First-principles data

Crystal & Space group & Method & Cell volume per atom [A^3/atom] & experimental value \\
\hline
cubic Fe9S8 (iron sulfide) & Fm-3m & r2SCAN meta-GGA & 17.0 & - \\
V5S8 & C2/m & r2SCAN meta-GGA & 17.4 & - \\
trigonal Tm4O5Te & P-3m1 & r2SCAN meta-GGA & 15.2 & - \\
CaTaN2 & R-3m & r2SCAN meta-GGA & 12.0 & - \\
YInSe2 & R-3m & HSE06 hybrid DFT & 28.6 & - \\
orthorhombic Cs2Mn3O4 (cesium manganese oxide) & Ibam & r2SCAN+rVV10 & 17.2 & - \\
orthorhombic RbOH·H2O & Cmc21 & r2SCAN+rVV10 & 11.5 & - \\
monoclinic Fe2O5P & C2/c & HSE06 hybrid DFT & 11.2 & volume 11.10 Å³/atom (diffraction) \\
rhombohedral ReP2O7 & R-3 & r2SCAN meta-GGA & 13.7 & - \\
double perovskite WNiBa2O6 & - & r2SCAN meta-GGA & 13.1 & volume 13.11 Å³/atom (diffraction) \\
tetragonal AcRh2Zn2 intermetallic & I4/mmm & DFT (PBE) & 19.7 & - \\
hexagonal Rb2C2 (rubidium carbide) & P-62m & r2SCAN meta-GGA & 27.4 & - \\
triclinic Re3Te4Cl & P-1 & r2SCAN+rVV10 & 25.4 & - \\
orthorhombic Zr5Ir5Bi3Sb2 (zirconium iridium bismuth antimonide) & Imm2 & r2SCAN+D4 & 21.6 & - \\
monoclinic LiAuS2 (lithium gold sulfide) & C2/m & HSE06+D3 & 18.5 & - \\
cubic MnPdHg8 intermetallic & Pm-3m & r2SCAN meta-GGA & 25.3 & - \\
orthorhombic UO2(OH)2·H2O & Pnc2 & r2SCAN+rVV10 & 11.3 & - \\
tetragonal SrGa2Te4 (strontium gallium telluride) & I422 & r2SCAN meta-GGA & 33.6 & SrGa2Te4 (Cccm): volume 32.54 Å³/atom (diffraction) \\
cubic B4C3 & I-43d & r2SCAN meta-GGA & 7.4 & - \\
trigonal V2Si2O9 & P-3m1 & DFT (PBE) & 17.9 & - \\
hexagonal LaMn2Pt3 intermetallic & P6/mmm & r2SCAN meta-GGA & 18.5 & - \\
Eu2RhIr & Amm2 & DFT (PBE) & 25.4 & - \\
hexagonal HfCoNi2 intermetallic & P63/mmc & r2SCAN meta-GGA & 12.6 & - \\
Ru2VSb & Fm-3m & r2SCAN meta-GGA & 15.1 & - \\
Na2PbSnO4 & P2/c & r2SCAN meta-GGA & 14.1 & - \\
Mn2NiPt & P4/mmm & r2SCAN meta-GGA & 13.3 & - \\
tetragonal CoNiP (cobalt nickel phosphide) & P4/nmm & r2SCAN meta-GGA & 10.7 & - \\
Sc4CoC2O & Pmma & r2SCAN meta-GGA & 14.0 & - \\
monoclinic Au4P2S6 & C2 & optB86b-vdW & 21.0 & - \\
cubic LiTiIrPd intermetallic & F-43m & r2SCAN meta-GGA & 13.8 & - \\
orthorhombic KLu3O5 (potassium lutetium oxide) & Pmn21 & r2SCANh & 14.5 & - \\
Tl3MnBr5 & C2/c & r2SCAN+U+rVV10 & 30.0 & - \\